Calculated properties

1. CeGa2 in P6/mmm, No. 191: SevenNet-0 (machine-learned potential) volume per atom 22.5 Å³/atom
2. Ti6Rh7Al16 in Fm-3m, No. 225, Zr_Ti center, 1 in every 6 substituted: rSCAN DOS within ~0.4 eV of E_F 0.525 states/eV per atom
3. ordered W1.5Mo1.5Ni in P4mm, No. 99, neutral W_Ni center (next to 4 Mo and 8 W), pure-element reservoirs, 32-atom supercell: GGA-PBEsol defect formation energy 1.58 eV
4. CaMgAl4 in F-43m, No. 216, Cd_Al center, with 3.12% cadmium: r²SCAN (remark: doubtful: the k-mesh, or the interpolation on it, may be too coarse) average bond length at the dopant site (6 nearest neighbors) 2.866 Å, volumetric strain based on volume per atom 0.516 %
5. Ca2Ni4ZnP3 in P-4m2, No. 115, neutral V_Ca center, 30-site supercell: HSE12s DOS within ~0.4 eV of E_F 0.351 states/eV per atom
6. Rh2ZnGe (1 1 0) surface in Fm-3m, No. 225, t_film = 10.6 Å: OFR2 vacuum work function 4.83 eV
7. CaAl4 in I4/mmm, Cd substituting for Ca, 1 in 9: BEEF-vdW ΔE_sub 1.89 eV
8. CdGa4Sb4S in Cm, No. 8: r²SCAN unit-cell parameter a 7.452 Å, unit-cell edge length b 4.321 Å, c 17.69 Å, mass density 5.359 g/cm³, average nearest-neighbor distance ⟨d_NN⟩ 2.577 Å, ⟨d_NN⟩ for S 2.318 Å
9. La3TiAlS7 in P6_3, No. 173, Si_Al center, 1 in every 4 substituted: r²SCAN DOS within ~0.4 eV of E_F 0.200 states/eV per atom, spin polarization around the Fermi energy 51.39 %, M_tot per cell 7 Bohr magnetons, maximum local spin moment 1.452 Bohr magnetons
10. BaTiO3 (0 0 1) surface in C2/m, No. 12, t_film = 12.1 Å: SevenNet-0 (machine-learned potential) surface energy per unit area 0.63 J/m²
11. MgAlGaSe2Te2 in C2, No. 5: HSE volume per atom 29.0 Å³/atom
12. Sc5GeTe4 (1 0 0) surface in I4/m, No. 87, t_film = 13.7 Å: HSE03 vacuum work function 3.12 eV
13. CaMg5Ag2 (0 1 0) surface in Immm, No. 71, t_film = 13.0 Å: HSE (remark: doubtful: it includes the strain energy of another functional's geometry) surface energy per unit area 0.74 J/m²
14. V3Si2 in P4/mbm, (100) surface, 12.6 Å film: GGA-PBEsol surface energy per unit area 2.83 J/m²
15. SrIrCuZn (11-20) surface in R3m, No. 160, t_film = 4.3 Å: HSE DOS within ~0.2 eV of E_F 0.402 states/eV per atom
16. hexagonal perovskite Ba5Nb4O15, Ir_Nb center (6-fold site), 1 in every 4 substituted: GGA-PBEsol ΔE_sub 7.74 eV
17. MoCoGa in I4mm, No. 107, neutral Mo_Ga center, 27-site supercell: GGA-PBEsol (remark: doubtful) M_tot per cell 4.063 Bohr magnetons
18. SrRu2Ge2 (0 1 0) surface in Fddd, No. 70, t_film = 7.8 Å: rMS-RPBEl vacuum work function 3.91 eV
19. Mn2Fe (1 1 0) surface in C2/m, No. 12, t_film = 11.7 Å: GGA-PBEsol (remark: doubtful) DOS within ~0.2 eV of E_F 1.176 states/eV per atom, spin polarization around the Fermi energy 1.98 %, maximum local spin moment 3.084 Bohr magnetons
20. K5AuI4 (0 0 1) surface in I4/mmm, No. 139, t_film = 17.3 Å: HSE calculated electronic band gap 3.46 eV
21. ordered In0.5Ga0.5P (11-20) surface in R-3m, No. 166, t_film = 4.0 Å: HSE calculated electronic band gap 1.23 eV; vs experiment: bulk In0.5Ga0.5P (alloy, F-43m): band gap 1.9 eV (295 K)
22. Sr2ZnPBi in P21/m: HSE calculated E_g^dir 0.782 eV
23. TiAg5 in P4/mmm, No. 123: mBEEF DOS within ~0.4 eV of E_F 0.627 states/eV per atom
24. ordered Ta2.5Nb0.5In in I4/mmm, No. 139: PBEsol+DMFT maximum long-time d-shell magnetic moment in the paramagnetic phase 0.052 Bohr magnetons, largest instantaneous d-electron local moment 1.669 Bohr magnetons, quasiparticle mass enhancement 1.009
25. AgZn2GaS4 (1 0 0) surface in I-42m, No. 121, t_film = 11.0 Å: HISS calculated E_g^dir 3.003 eV
26. ZrPt6Cu in P4/mmm, neutral Zr vacancy, 32-atom cell: GGA-PBEsol DOS within ~0.4 eV of E_F 0.859 states/eV per atom
27. Ni3AgCu4 in Pmm2, No. 25, Cd_Ag center, 1 in every 4 substituted: r²SCAN ΔE_sub -0.27 eV
28. Ga6N2As3Sb in Pmm2, No. 25: PET-OMat-S (machine-learned potential) volume per atom 19.8 Å³/atom
29. Ti2Mo2CN (0 1 0) surface in Imm2, No. 44, t_film = 4.2 Å: r²SCAN DOS within ~0.2 eV of E_F 0.621 states/eV per atom
30. SrCa2Al in P4mm, (110) surface, 5.4 Å film: AM05 (remark: doubtful: it includes the strain energy of another functional's geometry) surface energy per unit area 0.67 J/m²
31. CuTa2O6 in P-1, No. 2: HSE net magnetization 0.11 μB/atom
32. Y2ZnAl in Fm-3m: HSE DOS within ~0.2 eV of E_F 0.435 states/eV per atom, average Fermi velocity 5.181 10⁵ m/s